Task: estimate the HSE06 hybrid DFT result for N2 Sn1 Zr1 in R3m, #160.
Answer: calculated energy gap 1.7 eV

Q: What does HSE06 hybrid DFT give for Ge1 Sb2 Sn1 Te2 in P3m1, #156 (remark: without spin-orbit coupling)?
A: The calculated energy gap is 0.1 eV.

Q: What does r²SCAN+rVV10 give for Ge1 S6 Si2 in Fdd2, #43?
A: The calculated energy gap is 3.0 eV.

Task: estimate the HSE06 hybrid DFT result for Cu1 Pb3 Sb1 Se5 in P3m1, #156.
Answer: calculated energy gap 0.3 eV

Task: estimate the HSE06 hybrid DFT result for Zn3InAlO6 in R3m.
Answer: calculated energy gap 3.1 eV

Task: estimate the HSE06 hybrid DFT result for Al2 O4 Rb1 Tl1 in Pmn21, #31.
Answer: calculated energy gap 5.1 eV

Q: What does r²SCANh give for chalcopyrite BeSiP2?
A: The calculated energy gap is 1.9 eV.

Task: estimate the HSE06 hybrid DFT result for Bi1 K1 Mg2 Se1 in P21/c, #14.
Answer: calculated energy gap 1.6 eV

Q: What does HSE06 hybrid DFT give for Bi1 Co2 In1 Nb2 in I-42d, #122?
A: The calculated energy gap is 1.1 eV.

Q: What does r2SCAN meta-GGA give for Sr2LaNbN4 in P-421c?
A: The calculated energy gap is 2.1 eV.

Task: estimate the HSE06 hybrid DFT result for Bi2 Ge1 Se4 in Cm, #8.
Answer: calculated energy gap 0.9 eV

Task: estimate the HSE06 hybrid DFT result for As4 Cd1 Ge2 Zn1 in I-4, #82.
Answer: calculated energy gap 0.8 eV

Task: estimate the DD-RSH-CAM result for boron oxide-II.
Answer: calculated energy gap 13.0 eV
Experimentally, B2O3 (phase not stated) has a band gap of 9.0 eV.

Task: estimate the TASK result for NaLi2In3Se3S3 in P31m.
Answer: calculated energy gap 2.4 eV

Q: What does G0W0 with spin-orbit coupling give for 3R-molybdenum diselenide in R3m, #160?
A: The calculated energy gap is 1.2 eV.
Experiment gives MoSe2 (3-layer polytype, R3m) an optical gap of 1.51 eV (nanostructure, 2 layers, photoluminescence).

Task: estimate the r2SCAN meta-GGA result for Cs4K3GaAs2 in C2/m.
Answer: calculated energy gap 0.0 eV

Q: What does HSE06 hybrid DFT give for Lu2 O6 Pb3 in R-3c, #167?
A: The calculated energy gap is 3.6 eV.

Q: What does HSE06 hybrid DFT give for F1 H1 O1 V1 in R3m, #160?
A: The calculated energy gap is 3.2 eV.

Q: What does HSE06 hybrid DFT give for Hf1 O7 Sr1 Ti2 in I-4m2, #119?
A: The calculated energy gap is 3.5 eV.

Task: estimate the HSE06 hybrid DFT result for Gd2AlSbO7 in Imma.
Answer: calculated energy gap 4.3 eV

Task: estimate the HSE06 hybrid DFT result for Bi1 Co1 O6 Sr1 Ti1 in P4mm, #99.
Answer: calculated energy gap 3.2 eV

Task: estimate the r²SCAN+D4 result for Ga1 Se1 Si1 in R-3m, #166.
Answer: calculated energy gap 1.2 eV

Q: What does HSE06 hybrid DFT give for Os1 Ru1 Sn1 Zr1 in F-43m, #216?
A: The calculated energy gap is 0.8 eV.

Q: What does r²SCAN+rVV10 give for Bi4 Cu1 Ir7 Se11 Sn1 in R3, #146?
A: The calculated energy gap is 0.4 eV.

Task: estimate the r²SCAN+U result for Nb3 O8 V3 in Cm, #8.
Answer: calculated energy gap 0.1 eV

Task: estimate the r²SCAN+rVV10 result for Bi1 I3 Mg1 Se1 in P3m1, #156.
Answer: calculated energy gap 1.9 eV

Q: What does HSE06 hybrid DFT give for Cl2 Ni1 Pt1 S2 in P2/m, #10?
A: The calculated energy gap is 1.6 eV.

Task: estimate the r²SCAN+rVV10 result for Ge2 O3 Rb2 in R-3m, #166.
Answer: calculated energy gap 1.5 eV

Task: estimate the PBE0 result for Lu1 O6 Ra2 Ta1 in P-3m1, #164.
Answer: calculated energy gap 5.8 eV

Task: estimate the HSE06 hybrid DFT result for Ba5 Co2 N4 in P4/ncc, #130.
Answer: calculated energy gap 0.9 eV

Task: estimate the r2SCAN meta-GGA result for Cs2 P2 Sn1 in Ibam, #72.
Answer: calculated energy gap 1.6 eV

Q: What does HSE06 hybrid DFT give for ScSbO3 in R-3?
A: The calculated energy gap is 4.0 eV.